Calculated properties

Within DFT (r2SCAN), TbRh2Ge2 [I4/mmm] (remark: 4f levels left out) is found to have a calculated band gap of 0.00 eV. Within DFT (r2SCAN), CsSe [Immm] is found to have a calculated band gap of 1.63 eV. Within r2SCAN+rVV10, TlAsO2 [Cc] is found to have a calculated band gap of 2.74 eV. Zr7B10S2 [P-6m2] was studied in DFT (PBE), where its calculated band gap equals 0.00 eV. SrMnSi2O6 [I4/m] was studied in r2SCAN+U, where its calculated band gap equals 2.24 eV. SrCuSeF [P4/nmm] was studied in DD-r2SCANH with spin-orbit coupling, where its calculated band gap equals 3.01 eV. Experiment gives SrCuSeF (P4/nmm) a band gap of 2.8 eV (film, UV-vis-NIR optical transmission). Tl2PbZrSe4 [C2/c] was studied in hybrid DFT (HSE06), where its calculated band gap equals 1.08 eV. Within hybrid DFT (HSE06), Hg2TaBr6 [P-1] is found to have a calculated band gap of 1.76 eV. KCuF3 [P4/mbm] was studied in DFT (PBE), where its calculated band gap equals 0.47 eV. Within hybrid DFT (HSE06), CdPbPo2 [P2_12_12_1] is found to have a calculated band gap of 0.85 eV. ScZr2Cl7 [P312] was studied in hybrid DFT (HSE06), where its calculated band gap equals 0.66 eV. Within DFT (r2SCAN), Na3CoO4 [P-1] is found to have a calculated band gap of 1.21 eV. Within r2SCAN+rVV10, LiBaInSb2 [I-4m2] is found to have a calculated band gap of 0.31 eV. YTh2SiN5 [Pna21] was studied in DFT (r2SCAN), where its calculated band gap equals 2.33 eV. BHF2 [P3_121] was studied in hybrid DFT (HSE06), where its calculated band gap equals 9.29 eV. Within hybrid DFT (HSE06), Li2GaBO4 [I-4] is found to have a calculated band gap of 6.58 eV.